Simulation summary

[derived from G0W0 from HSE06] Cs2CdSe3 (Cc, #9), start: HSE06: widening of HSE06's gap by G0W0 = 0.99 eV
[hybrid DFT (HSE06)] Ba2LuO3(O2) (P2_1/c, #14): net moment = 0.00 μB/atom
[r2SCAN+U] CaFeRuO4 (Pnma, #62): largest atomic moment = 3.94 μB, magnetisation = 0.00 T, lead of parallel spins over the best other order = -9 meV per magnetic atom
[r2SCAN+U] Al2Mo4O9 (P-3c1, #165): density = 6.00 g/cm³, energy above competing phases = 32 meV/atom
[DFT (r2SCAN)] Ba2AgAu6 (P31m, #157): energy of formation = -0.54 eV/atom
[DFT (PBEsol)] Zr3V2CrAs3 (I4/mmm): shear modulus = 78 GPa, Young's modulus = 202 GPa
[DFT-LDA] γ-trisilicon tetranitride, compare: structure: volume in LDA = 8.12 Å³ per atom, formation energy in LDA = -1.374 eV per atom; vs experiment: formation enthalpy -776 kJ/mol (powder, oxide melt drop solution calorimetry); Si3N4 (P63/m): volume 10.40 Å³/atom (295 K, diffraction)
[DFT (r2SCAN)] Ge2TaO6 (P-31m, #162): net moment = 0.00 μB/atom
[hybrid DFT (HSE06)] Sc2GaTiO6 (Pna2_1, #33) (remark: the magnetic order is undecided): largest atomic moment = 0.66 μB, magnetisation = 0.10 T, lead of parallel spins over the best other order = 0.0 meV per magnetic atom
[hybrid DFT (HSE06)] RaGeF6 (F-43m, #216): computed band gap = 8.76 eV
[DFT (r2SCAN)] GeNbO4 (Cc, #9): density = 5.37 g/cm³, energy above competing phases = 43 meV/atom, cohesive energy = 5.94 eV/atom
[r2SCAN+rVV10] galena (lead sulphide), (311) surface: surface energy = 0.48 J/m2
[DFT (r2SCAN)] Tm3ScS6 (C2/m, #12): volume = 23.4 Å³/atom
[PBEsol+U] FeRu(BO3)2 (R-3, #148): electronic permittivity = 5.92, lowest optical vibration at Γ = 226 cm⁻¹, highest vibration at Γ, with the longitudinal shift = 1324 cm⁻¹
[DFT (r2SCAN)] CaTa2Ni4 (I4/mmm, #139): volume = 15.7 Å³/atom
[DFT (r2SCAN)] Ca3TbAlTi3O12 (Pc, #7), (010) surface: surface energy = 1.30 J/m2